DFT results

1. Ti<sub>4</sub>AuZnC<sub>2</sub> (P-6m2), (11-20)-oriented surface, 4.5 Å film: HISS (remark: doubtful: it includes the strain energy of another functional's geometry) surface energy 2.41 J/m2
2. Ta3V7Ge6 (P-62m), neutral Ta-on-V antisite (5-fold site), 32-atom cell, from the pure elements: hybrid DFT (HSE06) (remark: doubtful: it includes the strain energy of another functional's geometry) formation energy -0.19 eV
3. Zn<sub>4</sub>Sn<sub>3</sub>SiP<sub>8</sub> (C2): WC theoretical band gap 1.15 eV
4. Nb<sub>2</sub>Ru<sub>3</sub>In (P4/mmm), (110)-oriented surface, 9.0 Å film: PET-OMAD-S (machine-learned potential) surface energy 1.84 J/m2
5. titanium orthosilicate (P6<sub>3</sub>mc): PBEsol+U mean electron effective mass 3.14 m_e
6. chromium diarsenide (C2/m), (100)-oriented surface, 7.6 Å film: DFT-PBEsol surface energy 1.15 J/m2
7. Ba<sub>2</sub>UCoO<sub>6</sub> (Fm-3m): DFT-PBEsol lattice constant a 8.269 Å, density 7.843 g/cm³, mean distance to the nearest neighbour 2.229 Å, mean distance from Ba to its 12 nearest neighbours 2.924 Å; vs measured: a = 8.374 Å (experimental value quoted from Galasso)
8. 2H-niobium disulphide: DFT (LDA) density of states within about 0.4 eV of the Fermi level 0.721 states/eV per atom
9. NaGaAs (C2/m), neutral Ga-on-As antisite, 36-atom cell: N12-SX (remark: doubtful: the k-mesh, or the interpolation on it, may be too coarse) theoretical widest gap near the Fermi level 0.269 eV, theoretical gap between filled and empty levels 0.269 eV, net spin moment of the cell 2 μB, largest spin moment on one atom 0.245 μB
10. SrMg2PtGa (I4mm), (100) surface, 4.4 Å film: hybrid DFT (HSE06) (remark: doubtful) density of states within about 0.2 eV of the Fermi level 0.428 states/eV per atom
11. Al<sub>5</sub>P<sub>2</sub>Sb<sub>3</sub> (I-4m2), O substituting for P (O<sub>P</sub>), 1 in 10: AM05 net spin moment of the cell 0.942 μB, largest spin moment on one atom 0.344 μB
12. CuAg2Ni3O6 (C2/m): DFT (r2SCAN) formation energy -0.87 eV/atom
13. Au<sub>4</sub>Cu<sub>3</sub> (I4/mmm), (100)-oriented surface, 5.8 Å film: DFT (r2SCAN) surface energy 1.16 J/m2
14. Ba2AuP (R-3m): DFT (LDA) theoretical widest gap near the Fermi level 0.589 eV, theoretical gap between filled and empty levels 0.589 eV
15. Fe<sub>8</sub>Al (I4/mmm): MS-PBEl density of states within about 0.4 eV of the Fermi level 0.822 states/eV per atom, spin polarisation near the Fermi level -31.13 %, largest spin moment on one atom 2.511 μB
16. D022 TiAl3 (I4/mmm), Pb substituting for Al (site 1 of 2), 1 in 27: hybrid DFT (HSE06) density of states within about 0.4 eV of the Fermi level 0.330 states/eV per atom
17. VMoRu (P4/nmm), (101)-oriented surface, 11.5 Å film: DFT-PBEsol density of states within about 0.2 eV of the Fermi level 0.873 states/eV per atom
18. Na<sub>2</sub>CaMgBr<sub>6</sub> (R3): hybrid DFT (HSE06) formation energy -1.86 eV/atom
19. Au5Zn2 (C2/c), (001) surface, 7.3 Å film: DFT (r2SCAN) surface energy 0.86 J/m2
20. La<sub>2</sub>AuCu<sub>4</sub>Sn<sub>3</sub> (C222), Li substituting for Cu (Li<sub>Cu</sub>) (site 1 of 3), 1 in 12: DFT (r2SCAN) substitution energy -0.38 eV
21. Sn<sub>2</sub>ZnO<sub>3</sub> (Pmmn), ultrathin sheet, 1 layer: DFT (r2SCAN) (remark: doubtful: it includes the strain energy of another functional's geometry) formation energy -1.33 eV/atom
22. MgScNi<sub>4</sub> (F-43m), Co substituting for Ni (Co<sub>Ni</sub>), 1 in 16: DFT (r2SCAN) density of states within about 0.4 eV of the Fermi level 0.746 states/eV per atom, spin polarisation near the Fermi level -21.45 %, net spin moment of the cell 3.54 μB, largest spin moment on one atom 1.718 μB
23. CoAg<sub>2</sub>Al<sub>2</sub> (I4mm): vdW-DF2 net magnetic moment 0.09 μB/atom
24. Sr<sub>2</sub>Pd<sub>4</sub>As<sub>3</sub> (I-4m2), (100)-oriented surface, 8.5 Å film: DFT-PBEsol (remark: doubtful) density of states within about 0.2 eV of the Fermi level 0.506 states/eV per atom